First-principles data

Task: estimate the AK13 result for STe2Zn3 [Imm2].
Answer: calculated electronic band gap 2.24 eV

Task: estimate the PBEsol result for ClLi [Pm-3m].
Answer: volume 16.8 Å³/atom
As measured, ClLi (Fm-3m) has a volume of 17.00 Å³/atom (diffraction).

Task: estimate the HSE06 result for 1T-PdSe2 (+2.4% uniaxial deformation along [0001]).
Answer: calculated electronic band gap 0.00 eV
In the lab, unstrained PdSe2 (layered pentagonal, Pbca) shows a band gap of 0.5 eV (optical transmission and reflection).

Task: estimate the HLE16 result for Ba2HfSSeTe2 [Immm] (+1.6% biaxial strain parallel to (010)).
Answer: calculated Eg (direct) 0.587 eV

Q: What does PBEsol give for MoO8V2 [C2/m] (at 8 GPa)?
A: The DOS within ~0.4 eV of EF is 0.148 states/eV per atom.

Q: What does r2SCAN give for Ag5Cu3 [Amm2] (-1.6% uniaxial deformation along [010])?
A: The distance from silver to the furthest atom in its first coordination sphere is 3.236 Å and the average transverse strain is 0.625 %.

Q: What does BLYP+D3 give for Ag3KO6Rb2 [C2/m] (remark: doubtful: it includes the strain energy of another functional's geometry)?
A: The enthalpy of formation is -0.86 eV atom⁻¹.

Q: What does optPBE-vdW give for Al8Cu3PtRu4 [Amm2]?
A: The DOS within ~0.4 eV of EF is 0.324 states/eV per atom.

Q: What does HSE06 give for Eu3HgSTe3 [R3m]?
A: The largest on-site spin moment is 6.962 Bohr magnetons.

Task: estimate the PBEsol result for GeO4Si [I-4] (remark: doubtful: two programs disagree under PBEsol).
Answer: optical constant k at λ = 193 nm 0.577

Q: What does HSE06 give for Hf3Pt2NiAl3 [P-62m] (+0.8% uniaxial strain along [0001])?
A: The DOS within ~0.2 eV of EF is 0.202 states/eV per atom.

Q: What does r²SCAN+SOC give for GeSi5Sn2 [Imm2]?
A: The volume is 23.9 Å³/atom.